First-principles data

We ran rev-vdW-DF2 on Hf3Zr2Se7Te3 (P3m1) and found that its volume is 26.6 Å³ per atom.
When Cu6GaSb (Pmm2) (at 10 GPa) is calculated with PBEsol, the volume is 12.3 Å³ per atom.
When Zn2Pb2As3P (C2) is calculated with r2SCAN, the volume is 25.9 Å³ per atom.
When Mn4P3 (C2/m) is calculated with r2SCAN (remark: doubtful), the volume is 13.1 Å³ per atom.
When HfNi2Si2 (I4/mmm) (ε_[100] = +0.75%, uniaxial) is calculated with vdW-DF2, the volume is 14.4 Å³ per atom.
When InGa4As5 (Cm) is calculated with GFN1-xTB (tight binding), the volume is 24.2 Å³ per atom.
We ran HSE06+D3 on N (C2221) (at p = 2 GPa) and found that its volume is 16.7 Å³ per atom.
We ran optB88-vdW on Bi2Te3 (P21/m) and found that its volume is 36.9 Å³ per atom. In the lab, Bi2Te3 (R-3m) shows a volume of 33.95 Å³/atom (diffraction).
When LiO2Cl (P42/ncm) is calculated with PBEsol+D3 (remark: doubtful: it relaxed to a cell whose proportions differ from the given one's by over 8%), the volume is 13.2 Å³ per atom. When it is measured, the volume is 14.35 Å³/atom (293 K, diffraction).
We ran r2SCAN on Sr4Sn3Si (Pmm2) and found that its volume is 33.2 Å³ per atom.
We ran PBEsol on MnAuCoGe (F-43m) and found that its volume is 13.9 Å³ per atom.
When Ni3Au (P63/mmc) is calculated with mBEEF, the volume is 12.3 Å³ per atom.
We ran WC on SnSi5 (P-3m1) and found that its volume is 21.8 Å³ per atom.
When C2H6Cl5SeTa (Cmc21) (at 0.5 GPa) is calculated with r2SCAN+D3(BJ), the volume is 16.5 Å³ per atom.
When GeSnTe2 (P4/mmm) is calculated with LDA, the volume is 28.6 Å³ per atom.
When LaPtGaO6 (P312) is calculated with OFR2, the volume is 13.2 Å³ per atom.